When Na$_{3}$PS$_{4}$ in P-42$_{1}$c (at 6 GPa) is calculated with LDA, the theoretical band gap is 1.75 eV. As measured, Na3PS4 (P-421c) at ambient pressure has a band gap of 4.05 eV (powder, UV-vis diffuse reflectance). We ran PET-OMat-S (machine-learned potential) on hcp Rh (+2.4% strain along [11-20], no Poisson relaxation) and found that its lowest optical phonon at the zone centre (negative if imaginary) is 133.2 cm⁻¹. We ran PBE+D3(BJ) on ordered SnS$_{1.5}$Se$_{0.5}$ in P3m1 (at 1.5 GPa) and found that its lattice constant a is 3.689 Å, its lattice constant c is 11.35 Å, its density is 5.119 g/cm³, its mean distance to the nearest neighbour is 2.602 Å, its shortest distance from Se to its first shell of neighbours is 2.682 Å and its longest distance from Se to its first shell of neighbours is 2.682 Å. When FeCo3Ni in R3m is calculated with GGA-PBEsol, the net magnetic moment is 1.56 μB/atom. When ordered MoSe$_{0.75}$Te$_{1.25}$ in P3m1 is calculated with rev-vdW-DF2, the volume is 23.4 Å³/atom. When ordered Sn$_{0.5}$Ge$_{0.5}$O$_{2}$ in I4$_{1}$/a is calculated with SevenNet-l3i5 (machine-learned potential), the formation energy is -1.51 eV/atom. We ran PBE+D3 on ordered Ge$_{0.5}$Si$_{0.5}$O$_{2}$ in Cmmm (-1.6% axial strain in the [100] direction) and found that its volume is 8.7 Å³/atom. When VLiK$_{2}$S$_{4}$ in Fddd (biaxial ε$_{∥}$ = +2%, (001) plane) is calculated with LDA, the mean electron effective mass is 1.42 m_e. We ran GGA-PBEsol on Cd2SiMoO7 in Cm and found that its shortest distance from Mo to its first shell of neighbours is 1.774 Å and its longest distance from Mo to its first shell of neighbours is 1.829 Å. When Cu$_{3}$Ir in Fm-3m (constrained to the CoCu$_{3}$ lattice) is calculated with GGA-PBE, the lowest optical phonon at the zone centre (negative if imaginary) is 170.5 cm⁻¹. When PtZrSe$_{4}$ in P-3m1 is calculated with PBE+D3(BJ), the density is 7.492 g/cm³, the mean distance to the nearest neighbour is 2.602 Å, the lattice constant a is 3.729 Å, the lattice constant c is 11.08 Å and the mean distance from the Zr site to its 6 nearest neighbours is 2.689 Å. When Ta2O5 in Cmmm is calculated with GGA-PBEsol (remark: doubtful), the mean electron effective mass is 0.39 m_e.